When red lead (Pb3O4) is calculated with r2SCAN meta-GGA, the density is 8.67 g cm⁻³, the formation energy ΔE_cp relative to the most competing phases is -26 meV atom⁻¹ and the E_coh is 4.00 eV/atom. Measurements on Pb3O4 (P42/mbc) find a density of 8.92 g/cm³ (tetragonal, 298 K) and a cohesive energy of 3.3927 eV per atom (tetragonal, 0 K). We ran r²SCAN+rVV10 on Ag3PSe4 [Pmn21, No. 31] and found that its density is 5.86 g cm⁻³, its formation energy ΔE_cp relative to the most competing phases is 15 meV atom⁻¹ and its E_coh is 3.12 eV/atom. When K2CaSnTe4 [I-42m, No. 121] (start: r²SCAN) is calculated with G0W0 from r²SCAN, the minimum direct G0W0 band gap (r2SCAN starting point) is 2.30 eV and the difference between the direct and fundamental band gaps (G0W0 from r2SCAN) is 0.02 eV. When RbAgMnO3 [P21/m, No. 11] is calculated with r²SCAN+U, the net spin moment is 0.00 μB per atom. When KYCl4 [P2/c] is calculated with r²SCAN0, the theoretical direct band gap is 7.59 eV, the density is 2.32 g cm⁻³ and the formation energy ΔE_cp relative to the most competing phases is 21 meV atom⁻¹. When NbW2MoB4 [Amm2] is calculated with r2SCAN meta-GGA, the V/N is 10.6 Å³/atom. When Ca2C3 [C2/m, No. 12] is calculated with r²SCAN+rVV10, the density is 2.68 g cm⁻³, the formation energy ΔE_cp relative to the most competing phases is -166 meV atom⁻¹ and the E_coh is 5.81 eV/atom. We ran DFT (PBE) on TbBi2O4I [P4/mmm, No. 123] and found that its V/N is 19.1 Å³/atom. When it is measured, the volume is 18.33 Å³/atom (diffraction). When Sr2ReTcO6 [P21/c, No. 14] is calculated with r2SCAN meta-GGA, the density is 7.42 g cm⁻³, the formation energy ΔE_cp relative to the most competing phases is 25 meV atom⁻¹ and the E_coh is 5.82 eV/atom. When SrCaCu2O4 [P4/mmm, No. 123] is calculated with r2SCAN meta-GGA, the net spin moment is 0.00 μB per atom. When CuMoF4 [I41md, No. 109] is calculated with r²SCAN+U, the largest altermagnetic band splitting is 0.05 eV, the average AM spin splitting is 0.005 eV and the E(lowest non-altermagnetic order) − E(lowest altermagnetic order) is 2.8 meV per magnetic atom. When NaBO2 [P21/c, No. 14] is calculated with r2SCAN meta-GGA, the density is 2.49 g cm⁻³, the formation energy ΔE_cp relative to the most competing phases is 32 meV atom⁻¹ and the E_coh is 5.64 eV/atom. In experiments on NaBO2 (R-3c), the density is 2.5 g/cm³. We ran HSE06 hybrid DFT on NaBC [P63/mmc, No. 194] and found that its theoretical direct band gap is 1.97 eV. We ran the free ion's multiplets on EuBi3O4Cl4 [Pmm2] and found that its theoretical free-ion effective moment per f ion at 300 K is 3.1 μ_B. When Mg2Ni3Si [R-3m] is calculated with r2SCAN meta-GGA, the net spin moment is 0.00 μB per atom. When pyrochroite Mn(OH)2 [P-3m1, No. 164] is calculated with r²SCAN+rVV10, the E_exf per unit area is 37.7 meV/Å². When KLu2AuO4 [P-3m1, No. 164] (gap: HSE06, wavelength: 589, thickness: 500) is calculated with an independent-particle absorption spectrum (r²SCAN+rVV10, shifted to HSE06's gap), the theoretical blueshift of the optical absorption onset from the electronic band gap is 0.00 eV, the difference in optical absorption threshold between polarizations is 0.79 eV, the abs. coeff. (589 nm) is 0.00 per μm, the photovoltaic efficiency limit for an absorber thickness of 500 nm is 0.7 %, the n(589 nm) is 2.20 and the birefringence (λ = 589 nm) is 0.186. We ran the RPA on formation and cohesion (on PBE's orbitals) on B2 TiFe and found that its formation energy from exact exchange plus RPA correlation (EXX+RPA) is -0.36 eV/atom and its atomisation energy per atom within the random phase approximation (RPA) is 4.63 eV/atom. As measured, it has a formation enthalpy of -45 kJ/mol (298 K, solution calorimetry in liquid Al). When Cs2KBiBr6 [P-3m1, No. 164] is calculated with r²SCAN+rVV10, the heat of formation is -1.57 eV/atom. When Cs2Ba4Si2O8(O2) [I4/m, No. 87] is calculated with r2SCAN meta-GGA, the density is 5.30 g cm⁻³, the formation energy ΔE_cp relative to the most competing phases is 109 meV atom⁻¹ and the E_coh is 5.31 eV/atom. We ran r2SCAN meta-GGA on K2P4O11 [C2, No. 5] and found that its net spin moment is 0.00 μB per atom. When Ba2SrTeO6 [R-3, No. 148] is calculated with HSEsol, the theoretical direct band gap is 5.74 eV, the density is 6.33 g cm⁻³ and the formation energy ΔE_cp relative to the most competing phases is -54 meV atom⁻¹. We ran HSE06 hybrid DFT on Mg4SiN4 [P-43m] and found that its theoretical direct band gap is 3.03 eV. We ran DFT (PBE) on KMnCl3 [Pnma, No. 62] and found that its heat of formation is -1.49 eV/atom. Measurements on KMnCl3 (phase not stated) find a formation enthalpy of -223.4 kcal/mol (298 K, solution calorimetry).